Computed values

Compound	Symmetry	System	Theory	Remark	Result	experimental value
tysonite-type BiF3	-	(0001) surface plane, 10.7 Å thick film	hybrid DFT (HSE06)	-	calculated smallest direct gap 6.252 eV	-
Sr3NBi	Pm-3m	substitutional arsenic impurity at the nitrogen site, 1/7 substitution	DD-r2SCANH	-	calculated widest gap near the Fermi level 1.099 eV; calculated gap between filled and empty levels 1.099 eV	undoped Sr3NBi (Pm-3m): band gap = 0.89 eV (powder, diffuse reflectance)
SnCdRb2Cl6	R-3	-	rVV10	without LO-TO splitting	highest zone-center phonon 258 cm⁻¹	-
YbHg	Pm-3m	(110) surface, 7.8 Å film	DFT (r2SCAN)	doubtful	density of states within about 0.2 eV of the Fermi level 1.965 states/eV per atom	-
Cs2InF5	P4/mmm	neutral F vacancy (5-fold site), 32-atom cell	hybrid DFT (HSE06)	-	calculated widest gap near the Fermi level 4.298 eV; calculated gap between filled and empty levels 1.775 eV; net spin moment of the cell 1 μB; largest spin moment on one atom 0.141 μB	-
InTi3	Pm-3m	(111) surface plane, 4.7 Å thick film	hybrid DFT (HSE06)	doubtful: it includes the strain energy of another functional's geometry	surface energy 1.78 J/m²	-
Ga2MgGeN4	I-42m	(100) surface plane, 11.4 Å thick film	vdW-DF-cx	doubtful: it includes the strain energy of another functional's geometry	surface energy 3.28 J/m²	-
MnBi2Se4	I41/amd	neutral Se-on-Bi antisite, 28-atom cell, from the pure elements	hybrid DFT (HSE06)	doubtful: it includes the strain energy of another functional's geometry	formation energy 2.53 eV	-
In5GaN4Sb2	Cm	-	r2SCAN+SOC	doubtful: it includes the strain energy of another functional's geometry	formation energy 0.05 eV per atom	-
Mg2Au2Ag3	C2/m	(100) surface, 8.8 Å film	MS0	-	density of states within about 0.2 eV of the Fermi level 0.290 states/eV per atom	-
Lu4SnGe3O14	R-3m	-	DFT (r2SCAN)	-	volume 11.2 Å³ per atom	-
BiSn4Te5	I4/m	-	DFT (PBEsol)	-	density of states within about 0.2 eV of the Fermi level 0.441 states/eV per atom; elastic constant C11 88.84 GPa; elastic constant C12 36.07 GPa; elastic constant C13 17.89 GPa; elastic constant C33 108.6 GPa; elastic constant C44 -0.75 GPa	-
NdSeF	P4/nmm	-	TM	-	largest spin moment on one atom 2.860 μB	-
Ag4AuPd	C2/m	(010) surface plane, 8.1 Å thick film	DFT (LDA)	doubtful: it includes the strain energy of another functional's geometry	surface energy 1.55 J/m²	-
InGa3Al3Sb7	Imm2	neutral Al-on-Ga antisite (site 2 of 3), 28-atom cell, from the pure elements	r2SCAN+SOC	doubtful: it includes the strain energy of another functional's geometry	formation energy -0.07 eV	-
orthorhombic SnZnN2	Pna2_1	(010) surface plane, 10.1 Å thick film	DFT (r2SCAN)	-	mean distance to the nearest neighbour 2.005 Å; distance between the film's outermost nuclei 8.546 Å; shortest distance between two atoms 1.903 Å	-
AgCaAsO4	Cmcm	substitutional molybdenum impurity at the arsenic site, 1/4 substitution	DFT (PBEsol)	doubtful	net spin moment of the cell 0.249 μB; largest spin moment on one atom 0.091 μB	-
Cu3AgNi	R3m	-	EAM (force field)	-	volume 13.1 Å³ per atom	-
Au4InTlK2I8	P222	-	DFT (r2SCAN)	doubtful: two programs disagree under PBEsol	hole mass (harmonic mean over directions) 3.030 m_e	-
Li5ReN4	Pmmn	-	DFT (r2SCAN)	-	median energy of the optical transitions 6.486 eV	-
ordered Rb0.5K0.5InSbH	Pm	-	PET-OMat-S (machine-learned potential)	-	energy of mixing from KInSbH and RbInSbH in the R3m structure 0.324 meV/atom	-
AgFrGeF6	P312	neutral fluorine self-interstitial, cell size N_atoms = 27	DFT (r2SCAN)	-	calculated widest gap near the Fermi level 3.450 eV; calculated gap between filled and empty levels 0.260 eV	-
W3NbSe6Te2	P3m1	neutral niobium-on-tellurium antisite (site 1 of 2), 36 atoms per supercell, pure elements as reference	hybrid DFT (HSE06)	doubtful: it includes the strain energy of another functional's geometry	formation energy 2.77 eV	-
GeSeTe	P2_1/m	two-dimensional crystal, 1 monolayer	hybrid DFT (HSE06)	doubtful: it includes the strain energy of another functional's geometry	formation energy -0.06 eV per atom	-